trigonal HfTe$_6$VZr (#156) (uniaxial [1$\bar{1}$00] strain of +3%) was studied in PBE+D3(BJ), where its a equals 3.869 Å, its c lattice constant equals 19.14 Å, its mass density equals 7.412 g/cm³, its average nearest-neighbor distance equals 2.815 Å, its minimum first-shell coordination distance d$_{min}$ of Hf equals 2.856 Å and its largest Hf–ligand distance in the first coordination shell equals 2.877 Å.

K2NiF4-type O$_4$Sr$_2$Zr was studied in DFT-PBEsol, where its a equals 4.102 Å, its c lattice constant equals 12.64 Å, its mass density equals 5.162 g/cm³, its average nearest-neighbor distance equals 2.154 Å, its minimum first-shell coordination distance d$_{min}$ of Sr equals 2.366 Å and its largest Sr–ligand distance in the first coordination shell equals 2.366 Å.

As measured, unstrained ZrO2 (P42/nmc) has a = 3.599, c = 5.159 Å (powder X-ray diffraction). As measured, unstrained ZrO2 (tetragonal, P42/nmc) has a density of 6.1 g/cm³. tetragonal zirconium oxide (uniaxial [001] strain of +3%) was studied in DFT-PBEsol, where its a equals 3.576 Å, its c lattice constant equals 5.331 Å, its mass density equals 6.003 g/cm³, its average nearest-neighbor distance equals 2.065 Å, its minimum first-shell coordination distance d$_{min}$ of O equals 2.065 Å and its largest O–ligand distance in the first coordination shell equals 2.065 Å.

As measured, Ta (Im-3m) has a = 3.306 Å (bcc, 293 K) and a density of 16600 kg/m³ (at STP). alpha-tantalum metal was studied in DFT-PBEsol, where its a equals 3.283 Å, its mass density equals 16.98 g/cm³, its average nearest-neighbor distance equals 2.843 Å and its shortest Ta nearest-neighbor distance equals 2.843 Å.

Within DFT-PBEsol, monoclinic Bi$_3$PPt$_2$ (#4) is found to have an a of 6.487 Å, a lattice constant b of 6.466 Å, a c lattice constant of 6.512 Å, a mass density of 12.77 g/cm³, an average nearest-neighbor distance of 2.571 Å and a β (conventional cell) of 93.86 degrees.

In the lab, unstrained Sn3N4 (γ, spinel, Fd-3m) shows a density of 7.42 g/cm³. β-tin(IV) nitride (uniaxial [0001] strain of -2%) was studied in DFT-PBEsol, where its a equals 8.880 Å, its c lattice constant equals 3.366 Å, its mass density equals 5.954 g/cm³, its average nearest-neighbor distance equals 2.024 Å, its minimum first-shell coordination distance d$_{min}$ of Sn equals 2.024 Å and its largest Sn–ligand distance in the first coordination shell equals 2.060 Å.

When IO4Rb (I41/a) at ambient pressure is measured, the density is 3.918 g/cm³ (289 K). Within DFT-PBE, cubic IO$_4$Rb (#216) (P = 6 GPa) is found to have an a of 7.838 Å, a mass density of 3.813 g/cm³, a minimum first-shell coordination distance d$_{min}$ of Rb of 3.230 Å, a largest Rb–ligand distance in the first coordination shell of 3.230 Å and a volumetric change of -22.92 %.

Within DFT-PBE, Nb3AsP2 (Imm2) is found to have an a of 3.385 Å, a lattice constant b of 3.386 Å, a c lattice constant of 34.64 Å, a mass density of 6.953 g/cm³, an average nearest-neighbor distance of 2.560 Å and a minimum first-shell coordination distance d$_{min}$ of Nb of 2.534 Å.

rhombohedral BiClHg$_2$ (#160) was studied in DFT-PBE, where its a equals 4.969 Å, its c lattice constant equals 21.46 Å, its mass density equals 7.008 g/cm³ and its average nearest-neighbor distance equals 2.889 Å.

Within DFT-PBEsol, tetragonal Ga$_2$NbNi$_9$ (#123) ((001) biaxial strain, ε = -1%) is found to have an a of 3.540 Å, a c lattice constant of 10.70 Å, a mass density of 9.418 g/cm³, an average nearest-neighbor distance of 2.492 Å, a minimum first-shell coordination distance d$_{min}$ of Nb of 2.503 Å and a largest Nb–ligand distance in the first coordination shell of 2.539 Å.

In the lab, unstrained TiO2 (tetragonal) shows a density of 4.26 g/cm³ (colourless tetragonal form). Within DFT-PBEsol, TiO2 (P3121) (+1% biaxial strain in the (0001) plane) is found to have an a of 5.769 Å, a c lattice constant of 6.191 Å, a mass density of 2.230 g/cm³, an average nearest-neighbor distance of 1.811 Å, a minimum first-shell coordination distance d$_{min}$ of O of 1.811 Å and a largest O–ligand distance in the first coordination shell of 1.811 Å.

YLiS2O8 (Amm2) (at 15 GPa) was studied in DFT (LDA), where its a equals 6.296 Å, its lattice constant b equals 6.414 Å, its c lattice constant equals 5.837 Å, its mass density equals 4.057 g/cm³, its average nearest-neighbor distance equals 1.562 Å and its minimum first-shell coordination distance d$_{min}$ of O equals 1.445 Å.

Within DFT-PBE, In2Ga3P4As (Imm2) (-0.8% biaxial strain in the (010) plane) is found to have an a of 4.017 Å, a lattice constant b of 4.068 Å, a c lattice constant of 28.54 Å, a mass density of 4.541 g/cm³, an average nearest-neighbor distance of 2.453 Å and a minimum first-shell coordination distance d$_{min}$ of In of 2.535 Å.

Within rev-vdW-DF2, monoclinic Se$_4$SnW (#10) (P = 4 GPa) is found to have an a of 5.528 Å, a lattice constant b of 3.506 Å, a c lattice constant of 6.845 Å, a mass density of 7.758 g/cm³, an average nearest-neighbor distance of 2.560 Å and a minimum first-shell coordination distance d$_{min}$ of W of 2.498 Å.

Within DFT-PBE, monoclinic MoO$_5$Zr (#6) ((010) biaxial strain, ε = -0.5%) is found to have an a of 3.955 Å, a lattice constant b of 3.799 Å, a c lattice constant of 6.559 Å, a mass density of 4.552 g/cm³, an average nearest-neighbor distance of 1.890 Å and a minimum first-shell coordination distance d$_{min}$ of Mo of 1.771 Å.

CuPt-ordered GaAs$_{0.5}$Sb$_{0.5}$ (#160) (uniaxial [0001] strain of -1.5%) was studied in DFT-r2SCAN, where its a equals 4.190 Å, its c lattice constant equals 20.18 Å, its mass density equals 5.458 g/cm³, its average nearest-neighbor distance equals 2.498 Å, its minimum first-shell coordination distance d$_{min}$ of As equals 2.436 Å and its largest As–ligand distance in the first coordination shell equals 2.528 Å.

Within DFT (LDA), monoclinic O$_8$SnTi$_3$ (#12) is found to have an a of 9.187 Å, a lattice constant b of 5.981 Å, a c lattice constant of 4.616 Å, a mass density of 5.111 g/cm³, an average nearest-neighbor distance of 1.944 Å and a β (conventional cell) of 90.03 degrees.

Within DFT-r2SCAN, tetragonal NbO$_8$Zr$_3$ (#139) (P = 1.5 GPa) is found to have an a of 5.053 Å, a c lattice constant of 10.10 Å, a mass density of 6.367 g/cm³, an average nearest-neighbor distance of 2.175 Å, a minimum first-shell coordination distance d$_{min}$ of O of 2.169 Å and a largest O–ligand distance in the first coordination shell of 2.195 Å.

Within PBE+U, tetragonal Ba$_2$FO$_3$V (#129) is found to have an a of 4.035 Å and a c lattice constant of 14.02 Å.

Si2GeO6 (C222) (-0.8% biaxial strain in the (001) plane) was studied in DFT-PBEsol, where its a equals 5.102 Å, its lattice constant b equals 8.975 Å, its c lattice constant equals 5.726 Å, its mass density equals 2.847 g/cm³, its average nearest-neighbor distance equals 1.629 Å and its minimum first-shell coordination distance d$_{min}$ of Ge equals 1.729 Å.

Within DFT-r2SCAN, monoclinic NbO$_5$Ta (#12) is found to have an a of 7.681 Å, a lattice constant b of 7.720 Å, a c lattice constant of 6.823 Å, a mass density of 6.064 g/cm³, an average nearest-neighbor distance of 1.928 Å and a β (conventional cell) of 106.7 degrees.

Within DFT-PBE, rhombohedral CdMn$_2$Te$_4$Zn (#160) (uniaxial [11$\bar{2}$0] strain of +1.6%) is found to have an a of 4.512 Å, a c lattice constant of 43.90 Å, a mass density of 5.078 g/cm³, an average nearest-neighbor distance of 2.735 Å, a minimum first-shell coordination distance d$_{min}$ of Zn of 2.686 Å and a largest Zn–ligand distance in the first coordination shell of 2.755 Å.

As measured, CeO2 (Fm-3m) has a = 5.41 Å (fluorite, X-ray diffraction) and a density of 7.13 g/cm³ (cubic, polycrystal, 294 K). Within DFT-PBEsol, ceria (cerium(IV) oxide) (#225) is found to have an a of 5.398 Å, a mass density of 7.269 g/cm³, an average nearest-neighbor distance of 2.337 Å and a shortest Ce nearest-neighbor distance of 2.337 Å.

When Ni2Si (Pnma) is measured, a = 5.007 Å (powder XRD at room temperature, on the paper's own axes). When unstrained Ni2Si (orthorhombic, Pnma) is measured, the density is 7.4 g/cm³ (298 K). Within DFT-PBEsol, Ni2Si (Pnma) (+3% biaxial strain in the (001) plane) is found to have an a of 5.062 Å, a lattice constant b of 3.811 Å, a c lattice constant of 6.831 Å, a mass density of 7.331 g/cm³, an average nearest-neighbor distance of 2.285 Å and a minimum first-shell coordination distance d$_{min}$ of Si of 2.256 Å.

Within DFT (LDA), rhombohedral GeO$_6$SnZn$_2$ (#146) (uniaxial [0001] strain of -1%) is found to have an a of 5.131 Å, a c lattice constant of 13.55 Å, a mass density of 6.743 g/cm³, an average nearest-neighbor distance of 1.934 Å, a minimum first-shell coordination distance d$_{min}$ of O of 1.872 Å and a largest O–ligand distance in the first coordination shell of 2.290 Å.

Within PBE+U, Li3Fe2F7 (C2/c) is found to have an a of 10.68 Å, a lattice constant b of 5.158 Å, a c lattice constant of 10.12 Å and a β (conventional cell) of 101.0 degrees.

In experiments on MoO3Pb (Pm-3m) at ambient pressure, a = 3.999 Å (neutron powder diffraction at room temperature). cubic perovskite MoO$_3$Pb (#221) (P = 4 GPa) was studied in DFT-PBEsol, where its a equals 3.950 Å, its mass density equals 9.459 g/cm³, its average nearest-neighbor distance equals 2.139 Å, its minimum first-shell coordination distance d$_{min}$ of O equals 1.975 Å, its largest O–ligand distance in the first coordination shell equals 1.975 Å and its volumetric change equals -1.831 %.

Within DFT-r2SCAN, trigonal CMoNZr (#156) is found to have an a of 3.099 Å, a c lattice constant of 5.630 Å, a mass density of 7.559 g/cm³ and an average nearest-neighbor distance of 2.230 Å.

rhombohedral GaIn$_6$P$_7$ (#160) ((0001) biaxial strain, ε = -1.6%) was studied in DFT-PBEsol, where its a equals 4.049 Å, its c lattice constant equals 71.27 Å, its mass density equals 4.803 g/cm³, its average nearest-neighbor distance equals 2.483 Å, its minimum first-shell coordination distance d$_{min}$ of In equals 2.508 Å and its largest In–ligand distance in the first coordination shell equals 2.548 Å.

As measured, WP2 (alpha, monoclinic OsGe2-type, C2/m) has a = 8.49, b = 3.162, c = 7.456 Å (single crystal, single-crystal X-ray diffraction, on the paper's own axes). As measured, unstrained WP2 (α, C2/m) has a density of 9.3 g/cm³. Within DFT-r2SCAN, monoclinic WP$_2$ (tungsten diphosphide) (#12) (uniaxial [001] strain of -2.4%) is found to have an a of 8.499 Å, a lattice constant b of 3.216 Å, a c lattice constant of 7.295 Å, a mass density of 9.324 g/cm³, an average nearest-neighbor distance of 2.378 Å and a minimum first-shell coordination distance d$_{min}$ of W of 2.435 Å.

In experiments on unstrained BaZrO3 (cubic perovskite, Pm-3m), a = 4.193 Å. In experiments on unstrained BaZrO3 (perovskite type, Pm-3m), the density is 6.232 g/cm³ (X-ray cell volume). Within DFT-PBE, cubic BZO (#221) ((111) biaxial strain, ε = +1%) is found to have an a of 4.247 Å, a mass density of 5.998 g/cm³, an average nearest-neighbor distance of 2.296 Å, a minimum first-shell coordination distance d$_{min}$ of O of 2.123 Å, a largest O–ligand distance in the first coordination shell of 2.123 Å and a perpendicular strain ε$_⊥$ along the (111) normal of -0.703 %.

monoclinic ordered Ge$_{0.5}$Si$_{0.5}$O$_2$ (#5) ((001) biaxial strain, ε = +2.4%) was studied in DFT-PBEsol, where its a equals 5.105 Å, its lattice constant b equals 9.127 Å, its c lattice constant equals 8.408 Å, its mass density equals 2.793 g/cm³, its average nearest-neighbor distance equals 1.650 Å and its minimum first-shell coordination distance d$_{min}$ of Ge equals 1.726 Å.